Computed values

Hf3S4Se2 in P-3m1, ordered P-3m1 structure with 33% unlike-atom pairs by PET-MAD-S 1.6+D3(BJ) (machine-learned potential) → E_f -1.78 eV atom⁻¹
niobium monophosphide in P-6m2 by PBE+rVV10L → E_f -1.05 eV atom⁻¹
Sr2HfPbO6 (strontium hafnium lead oxide) in Fm-3m by GGA-PBEsol → E_f -2.60 eV atom⁻¹
Ni6GeSi2 in P-62m by GGA-PBE → E_f -0.45 eV atom⁻¹
LaBiAl2O6 (lanthanum bismuth aluminum oxide) in Imm2 by GGA-PBEsol → E_f -2.83 eV atom⁻¹
WC-type tantalum(IV) carbide by MACE-MPA-0 (machine-learned potential) → E_f -0.27 eV atom⁻¹; vs experimental value: TaC (cubic, Fm-3m): formation enthalpy = -143.1 kJ/mol (298 K)
B4Sb3P in P-43m by GGA-PBE → E_f 0.27 eV atom⁻¹
In4GaAl2P7 (indium gallium aluminum phosphide) in R3m by SevenNet-0+D3(BJ) (machine-learned potential) → E_f -0.29 eV atom⁻¹
beta-trisilicon tetranitride, initialized in the P63 phase by r²SCAN+rVV10 (remark: doubtful: it includes the strain energy of another functional's geometry) → E_f -1.39 eV atom⁻¹; vs experimental value: formation enthalpy = -828 kJ/mol (powder, 298.15 K, fluorine combustion calorimetry)
AlIn3As4 in P-43m by PET-OMat-S (machine-learned potential) → E_f -0.29 eV atom⁻¹
Mg6WSeO12 in R-3 by GGA-PBE (remark: doubtful: it includes the strain energy of another functional's geometry) → E_f -2.21 eV atom⁻¹
HgCu4S3Se2 in Cm by LDA → E_f -0.22 eV atom⁻¹